* Mg1 Te4 Y2 [R-3m], on the lattice of MgBi2Te4: BEEF-vdW (remark: without LO-TO splitting) top zone-centre optical mode 216 1/cm
* Mo2 Ni1 Pd1 Ti8 [I4/mmm]: PET-OMat-S (machine-learned potential) (remark: without LO-TO splitting) top zone-centre optical mode 259 1/cm
* Ir1 Rh1 [P-6m2]: AM05 (remark: without LO-TO splitting) top zone-centre optical mode 234 1/cm
* As1 Be2 P1 Sr1 [I4mm]: DFT-r2SCAN (remark: without LO-TO splitting) top zone-centre optical mode 557 1/cm
* Ag1 Al1 Cd2 S4 [I-42m]: DFT-r2SCAN (remark: without LO-TO splitting) top zone-centre optical mode 428 1/cm
* double perovskite Ba2CdWO6: DFT-PBEsol (remark: without LO-TO splitting) top zone-centre optical mode 839 1/cm [measured: highest zone-centre phonon 845 cm⁻¹ (powder, Raman)]
* BeZn3STe3 [R3m]: DFT-PBEsol (remark: without LO-TO splitting) top zone-centre optical mode 443 1/cm
* N4 Nb2 Ta1 Zr1 [P3m1]: MACE-MPA-0 (machine-learned potential) (remark: without LO-TO splitting) top zone-centre optical mode 623 1/cm
* Ag2 S4 Si1 Zn1 [I-4]: DFT-r2SCAN (remark: without LO-TO splitting) top zone-centre optical mode 496 1/cm
* Ir1 Pt1 Rh1 Ti1 [Pmmm], +3% uniaxial strain along [100], other dimensions held: DFT-PBEsol (remark: without LO-TO splitting) top zone-centre optical mode 211 1/cm
* ZrTiMo2Si2 [P4mm]: DFT-PBEsol (remark: without LO-TO splitting) top zone-centre optical mode 397 1/cm
* Br1 C2 Cs1 N2 [R-3m]: WC (remark: without LO-TO splitting) top zone-centre optical mode 2100 1/cm
* F3 O4 P1 Pb3 [P1]: DFT-PBEsol (remark: without LO-TO splitting) top zone-centre optical mode 1037 1/cm
* O4 Pb2 Sn1 [P1], +4.5% biaxial strain in the (001) plane, other dimensions held: r2SCAN+rVV10 (remark: without LO-TO splitting) top zone-centre optical mode 628 1/cm
* Ga5 P3 Sb2 [R3m], +1% biaxial strain in the (11-20) plane: PET-OMat-S (machine-learned potential) (remark: without LO-TO splitting) top zone-centre optical mode 340 1/cm
* C1 Si2 Sn1 [Fmm2], +3% biaxial strain in the (010) plane: BEEF-vdW (remark: without LO-TO splitting) top zone-centre optical mode 647 1/cm
* Ga1 In2 La3 [P-3m1], +0.75% uniaxial strain along [11-20]: DFT-r2SCAN (remark: without LO-TO splitting) top zone-centre optical mode 143 1/cm
* Al1 As1 O4 [P2_1]: DFT-r2SCAN (remark: without LO-TO splitting) top zone-centre optical mode 1107 1/cm
* Co1 Mn1 Sn1 Ti1 [F-43m], +1.5% biaxial strain in the (001) plane: PET-OMat-S (machine-learned potential) (remark: without LO-TO splitting) top zone-centre optical mode 250 1/cm
* InB3N2As2 [P3m1]: DFT-PBEsol (remark: without LO-TO splitting) top zone-centre optical mode 958 1/cm
* F3 I1 [Cmc2_1], at 1 GPa: DFT (LDA) (remark: doubtful: it relaxed to a cell whose proportions differ from the given one's by over 8%; without LO-TO splitting) top zone-centre optical mode 553 1/cm
* F [Cmce], at 2 GPa: PBEsol+D3(BJ) (remark: without LO-TO splitting) top zone-centre optical mode 919 1/cm
* Ge1 Si1 Ti2 Zr2 [P4mm]: DFT-PBEsol (remark: without LO-TO splitting) top zone-centre optical mode 361 1/cm
* Cu3Au-type MnNi3, +1.6% biaxial strain in the (001) plane: MEAM (force field) (remark: without LO-TO splitting) top zone-centre optical mode 317 1/cm